First-principles data

C in Fd3̄m, No. 227, ε_biax = +1.6% in the (001) plane; GW (G₀W₀@PBE); calculated direct gap Eg,dir: 6.924 eV [experiment: unstrained C (diamond, Fd-3m): smallest direct gap = 7.3 eV (298 K)]
wurtzite BP; GLLB-SC; average electron effective mass: 0.35 m_0 [experiment: BP (zincblende, F-43m): electron mass = 0.67 m_e (300 K)]
Li2CN2 in I4/mmm; TPSS; calculated direct gap Eg,dir: 4.228 eV
ordered ZnS₀.₅Te₀.₅ in P4̄m2, No. 115, ε_biax = +1.2% in the (001) plane; optB86b-vdW; calculated bandgap: 0.95 eV [experiment: unstrained ZnS0.5Te0.5 (alloy): band gap = 2.36 eV]
rocksalt ScS in Fm3̄m, No. 225; MACE-MPA-0 (machine-learned potential); compression modulus: 105 GPa
EuGe2-type CaSi2 in P-3m1; r2SCAN; bulk resistivity × MFP, basal plane: 33.05 10⁻¹⁶ Ω m²; ρλ figure of merit for c-axis transport: 58.53 10⁻¹⁶ Ω m²; relative energy vs. the R3̄m polymorph: 17.82 meV/atom
ordered Mg₀.₅Hg₀.₅S in P4̄m2, No. 115; revPBE+D3(BJ); average electron effective mass: 0.18 m_0
B2 MgAu in Pm3̄m, No. 221; r2SCAN; average volume per atom: 17.5 Å^3/atom [experiment: volume = 17.48 Å³/atom (diffraction)]
2H-LiNbS₂, under 6 GPa pressure; TASK; average electron effective mass: 0.53 m_0
NiCuAl in P3m1, No. 156; PBE; electronic DOS in a window of about ±0.2 eV centered on the Fermi energy: 0.555 states/eV per atom; mean magnitude of the group velocity on the Fermi surface: 4.766 10⁵ m/s; direction-averaged Drude plasma frequency: 5.776 eV; in-plane Drude plasma frequency: 5.253 eV; ωp ∥ c: 6.700 eV; ρ × λ (directional average): 9.007 10⁻¹⁶ Ω m²
beta-BeO, strained +2.25% in shear between [100] and [001]; HSE06; calculated bandgap: 9.10 eV [experiment: unstrained BeO (P63mc): band gap = 10.6 eV]
TiN, [110] axis strained uniaxially by -1.2%; r2SCAN; lowest q = 0 optical phonon frequency ν_opt (minus sign if imaginary): 517.1 cm-1